Computed values

When AlAs (F-43m) is measured, the smallest direct gap is 3.13 eV. B3 AlAs was studied in PBE, where its calculated smallest direct gap equals 1.847 eV.
In experiments on SiO2 (amorphous), the electron mass is 0.5 m_e (film, tunnelling effective mass, thermally grown thin oxide, Fowler-Nordheim tunnelling). Within rSCAN, beta-cristobalite SiO2 (space group I-42d, no. 122) (+1% biaxial strain in the (001) plane) is found to have a mean electron effective mass of 0.55 m_e.
Within PBEsol, Ti2AgAl (space group I4/mmm, no. 139) is found to have a formation energy of -0.20 eV/atom.
CsCl-type HfRu was studied in PBE, where its density of states within about 0.2 eV of the Fermi level equals 0.215 states/eV per atom, its Drude plasma energy (mean over directions) equals 4.410 eV and its resistivity times mean free path, ρλ (mean over directions) equals 20.73 10⁻¹⁶ Ω m².
When FeSi (P213) at ambient pressure is measured, the Debye temperature is 690 K (from elastic constants, ultrasonic elastic constants). Within PBEsol, epsilon-FeSi (space group P213, no. 198) (at 16 GPa) is found to have a longitudinal speed of sound in a polycrystal of 8.974 km/s, a transverse speed of sound in a polycrystal of 5.138 km/s and an elastic Debye temperature of 786.5 K.
SrZn5 (space group P6/mmm, no. 191) was studied in rev-vdW-DF2, where its density of states within about 0.2 eV of the Fermi level equals 0.354 states/eV per atom.
La4As3P (space group Pm-3m, no. 221) was studied in PBEsol, where its volume equals 28.1 Å³/atom.
Within PBEsol, TiSnS4 (space group I-4, no. 82) is found to have a calculated band gap of 0.89 eV.